Simulation summary

| formula | space group | case | method | remark | result | observed |
|---|---|---|---|---|---|---|
| AuCl3 | P21/c | +1% biaxial strain in the (001) plane | r2SCAN+D3(BJ) | - | average volume per atom 26.1 Å³/atom | unstrained AuCl3 (P21/c): volume = 26.81 Å³/atom (diffraction) |
| ZrICl | P1 | P1 order | DFT-LDA | doubtful: it includes the strain energy of another functional's geometry | configurational energy (C2/m ordering taken as zero) 20.32 meV per atom | - |
| NiRh2Ge3 | P-3m1 | - | WC | doubtful: it includes the strain energy of another functional's geometry | formation energy per atom -0.27 eV/atom | - |
| TiIrGe | P6̄m2 | - | r²SCAN | - | DOS within ~0.2 eV of EF 0.655 states/eV per atom; ⟨vF⟩ 4.306 10⁵ m/s; Hill shear modulus 81.44 GPa; Hill-averaged Young's modulus 216.3 GPa; elastic modulus C11 381.5 GPa; elastic modulus C12 236.6 GPa | - |
| Hg5ZnSe5Te | P3 | +3% biaxial strain in the (0001) plane | r²SCAN | - | relative change in the (0001) interplanar spacing -2.315 % | - |
| Ti₄NbCo₅ | P4/mmm | -1.6% biaxial strain in the (100) plane | SevenNet-0 (machine-learned potential) | - | total energy per atom referenced to zero strain 0.889 meV per atom; mean in-plane stress (negative in compression) -0.656 GPa | - |
| BaCu₂O₂ | I4₁/amd | +3% biaxial strain in the (001) plane | TPSS | - | theoretical band gap 1.14 eV | - |
| ordered Ba₀.₅Sr₀.₅SbO₃ | Cm | on the lattice of BaSrBi2O6 | HSE | - | theoretical direct band gap 2.636 eV; optical transition energy (median) 6.680 eV | - |
| Co2Pt2CuRu2 | Pm | - | SevenNet-l3i5 (machine-learned potential) | - | formation energy per atom 0.16 eV/atom | - |
| Sr₂Ti₂Sb₂OF₂ | I4/mmm | - | SevenNet-0 (machine-learned potential) | - | average volume per atom 20.0 Å³/atom | - |
| YbBi₂O₄I | P4/mmm | - | HSE | - | DOS within ~0.2 eV of EF 0.295 states/eV per atom | - |
| La₂Ru₃CoGa₄ | P4̄m2 | - | r²SCAN | - | average volume per atom 18.4 Å³/atom | - |
| ordered SrPb₂O₂Br₀.₅Cl₁.₅ | P1 | -2% biaxial strain in the (001) plane | r2SCAN+rVV10 | - | orientationally averaged effective hole mass (harmonic average) 2.219 m₀; total energy per atom referenced to zero strain 3.867 meV per atom; mean in-plane stress (negative in compression) -1.174 GPa | - |
| Sc2H2FBr3 | P3m1 | - | r2SCAN+D3(BJ) | - | average volume per atom 16.8 Å³/atom | - |
| Hg2Mg5S4Se3 | R3m | - | MS1 | doubtful: it includes the strain energy of another functional's geometry | formation energy per atom -1.09 eV/atom | - |
| Cs₂UO₂Cl₄ | C2/m | +2.25% biaxial strain in the (001) plane, other dimensions held | GGA-PBEsol | - | theoretical direct band gap 2.362 eV | - |
| C15 TaCo₂ | Fd3̄m | - | DFT-LDA | - | DOS within ~0.2 eV of EF 1.656 states/eV per atom; maximum site-projected spin moment 0.000 Bohr magnetons | - |
| ZrMo₇ | P4/mmm | - | PET-MAD-S 1.6 (machine-learned potential) | - | compression modulus 172 GPa | - |
| Cs₂CdSbH | P2₁/m | - | TASK | - | electron effective mass m* 0.27 m₀ | - |
| Rh₃ReAs₄ | Pm | -1% biaxial strain in the (001) plane | r²SCAN | - | longest Rh–X distance (X = first-shell neighbor) 3.086 angstrom; relative change in the (001) interplanar spacing 1.097 % | - |
| HfSnMo2O10 | P-1 | - | r²SCAN | - | theoretical direct band gap 3.304 eV | - |
| Nb4PbGaC2 | P-6m2 | - | GGA-PBEsol | - | reflectivity R(λ = 589 nm) 48.65 %; real part of the complex refractive index at 589 nm 3.438; absorption index k at 589 nm 2.662; real part of the complex refractive index at 193 nm 1.755; absorption index k at 193 nm 2.447 | - |
| Nb₃Al₂ | P4/mbm | at 20 GPa | GGA-PBEsol | - | average volume per atom 15.2 Å³/atom | - |
| Ba₂LaRuO₆ | R3̄ | - | GGA-PBEsol | - | average volume per atom 15.3 Å³/atom | Ba2LaRuO6 (P-1): volume = 15.59 Å³/atom (diffraction) |